DFT (r2SCAN) gives MgCu2Sr2O2Se2 [I4/mmm, #139] (pressurized to 8 GPa) a reciprocal of the direction-averaged inverse hole effective mass of 0.617 m0. r2SCAN+D3(BJ) gives ZrSnSe2Te2 [C2/m, #12] (remark: doubtful: it relaxed to a cell whose proportions differ from the given one's by over 8%) a bulk modulus of 22 GPa. HSE06+D3(BJ) predicts that Pt2NbSSe5 [Cm, #8] (remark: doubtful: it includes the strain energy of another functional's geometry) has a ΔEf of -0.55 eV atom⁻¹. vdW-DF-C09 predicts that ordered NbCoGe0.5Si0.5 [Pmc21, #26] (pressurized to 16 GPa) has a DOS within ~0.4 eV of EF of 0.527 states/eV per atom. DFT (r2SCAN) gives Ni9Pt2Co [P4/mmm, #123] (remark: doubtful: it includes the strain energy of another functional's geometry) a ΔEf of -0.06 eV atom⁻¹. DFT (r2SCAN) predicts that Gd2S3-type yttrium sesquioxide ((001) in-plane biaxial strain of -0.8%) has a strain energy Es of 1.745 meV atom⁻¹ and a mean in-plane normal stress in the tension-positive convention of -2.532 GPa. rev-vdW-DF2 predicts that BiTeF [P3m1, #156] (remark: without LO-TO splitting) has a highest Γ-point phonon frequency of 172 cm-1. SOGGA predicts that SnTiCa2PN3 [Pm, #6] ((001) in-plane biaxial strain of -2.4%) has a DOS within ~0.2 eV of EF of 0.096 states/eV per atom. G0W0+BSE gives ordered CaZr0.5Ti0.5O3 [P4/mmm, #123] a refractive index at λ = 589 nm from the Bethe–Salpeter equation of 2.214. optB86b-vdW gives MgSc4Al5 [P4/mmm] a DOS within ~0.2 eV of EF of 0.577 states/eV per atom. SOGGA predicts that Cu4Zn5 [I4/mmm] (+2% biaxial strain in the (001) plane, other dimensions held) has a DOS within ~0.2 eV of EF of 0.227 states/eV per atom. DFT (PBEsol) gives AlCdAuTe3 [Cm, #8] a Hill shear modulus of 16.80 GPa, an aggregate Young's modulus Y (VRH) of 45.32 GPa, a Poisson's ratio from the Hill-averaged bulk and shear moduli of 0.349, a longitudinal sound speed in the polycrystalline material of 3.363 km/s, an isotropic aggregate VS of 1.621 km/s and an elastic-constant Debye temperature TD of 172.4 K. HSE06+D3 gives thiocarbamide [P21/c, #14] (pressurized to 8 GPa) a b of 6.329 Å, a D_calc of 1.775 g cm⁻³, an average nearest-neighbour interatomic distance of 1.136 Å, a shortest center-to-vertex distance in the S coordination polyhedron of 1.604 Å, a d_max from S to its first coordination shell of 1.604 Å and a volumetric change of -25.09 %. Experimentally, CH4N2S (P21/c) has a = 4.237, b = 7.145, c = 13.009 Å (300 K, synchrotron X-ray powder diffraction, on the paper's own axes). Experimentally, CH4N2S (P21/c) at ambient pressure has a density of 1.3 g/cm³ (printed as specific gravity). SevenNet-l3i5 (machine-learned potential) predicts that ordered In0.25Ga0.25Al0.5P [R3m, #160] has a cell volume per atom of 22.1 Å^3/atom. SCAN predicts that CaAl2SiO6 [Cc] (remark: doubtful: it includes the strain energy of another functional's geometry) has a ΔEf of -3.35 eV atom⁻¹. When CaAl2SiO6 (Ca-Al pyroxene, C2/c) is measured, the formation enthalpy is -3298.2 kJ/mol (298 K). DFT (r2SCAN) gives ordered Ga0.25Al0.75As0.5P0.5 [Pm, #6] ([010] axis strained uniaxially by -3%) a cell volume per atom of 21.2 Å^3/atom. DFT (PBEsol) gives HfPbS3 [R-3, #148] (sheared by +2.25% between the [11-20] and [0001] axes) a strain energy Es of 0.757 meV atom⁻¹ and a shearing stress (τ) of 0.443 GPa. OFR2 gives NiCo3 [R-3m, #166] ((0001) in-plane biaxial strain of +1.5%) a net magnetic moment μ of 1.43 Bohr magnetons per atom. DFT (r2SCAN) gives Ti7W5 [Cmmm] (+3% biaxial strain in the (001) plane) a d_max from Ti to its first coordination shell of 3.655 Å and a relative change in the (001) interplanar spacing of -2.908 %. DFT (PBEsol) predicts that Pd3MgNb6 [Amm2, #38] (remark: without LO-TO splitting) has a highest Γ-point phonon frequency of 316 cm-1. DFT (r2SCAN) gives Cu3NiTe4 [P-43m] a ΔEf of -0.06 eV atom⁻¹. DD-r2SCANH gives tungsten(VI) sulfide [Pbcn, #60] (pressurized to 1.5 GPa) a theoretical lowest direct band-gap energy E_dir of 1.264 eV. DFT (PBEsol) predicts that Zn2CaO3 [P3m1, #156] (pressurized to 6 GPa) (remark: without LO-TO splitting) has a highest Γ-point phonon frequency of 618 cm-1. r2SCAN+D3(BJ) gives carbon dioxide [Pbcn, #60] a cell volume per atom of 14.3 Å^3/atom. When CO2 (Pa-3) is measured, the volume is 14.82 Å³/atom (150 K, diffraction). M06-SX predicts that AlGa2N2P [P3m1, #156] (pressurized to 5 GPa) has a DOS within ~0.2 eV of EF of 0.031 states/eV per atom. DFT (r2SCAN) gives ScTlSe2 [R-3m] a cell volume per atom of 26.2 Å^3/atom. DFT (r2SCAN) predicts that CoV5Si2 [P-4m2, #115] has a D_calc of 6.241 g cm⁻³, an average nearest-neighbour interatomic distance of 2.375 Å, a unit-cell edge length a of 4.608 Å, a c lattice constant of 4.634 Å and an average of the 14 shortest interatomic distances from the Co site of 2.685 Å. DFT (PBEsol) gives B35 iron monogermanide a bulk modulus of 170 GPa. In the lab, it shows a bulk modulus of 135 GPa (hexagonal kagome parent cell, single crystal, high-pressure single-crystal XRD). hybrid DFT (HSE06) gives CuKRb2Cs2Sb2 [R-3m, #166] ((10-10) in-plane biaxial strain of +2%) a cell volume per atom of 42.8 Å^3/atom. DFT (r2SCAN) predicts that Rh8HfCd3 [P3m1, #156] has a D_calc of 11.54 g cm⁻³, an average nearest-neighbour interatomic distance of 2.676 Å, a unit-cell edge length a of 5.145 Å, a c lattice constant of 8.406 Å and an average of the 16 shortest interatomic distances from the Cd site of 3.049 Å. MS-B86bl gives LaIrSbO6 [P-31c] a DOS within ~0.4 eV of EF of 0.450 states/eV per atom, a degree of spin polarisation around EF of -56.30 % and a largest on-site spin moment of 0.648 Bohr magnetons. rVV10 predicts that C12H12O4 [C2/m, #12] (pressurized to 4.5 GPa) (remark: doubtful) has a reciprocal of the direction-averaged inverse hole effective mass of 1.350 m0.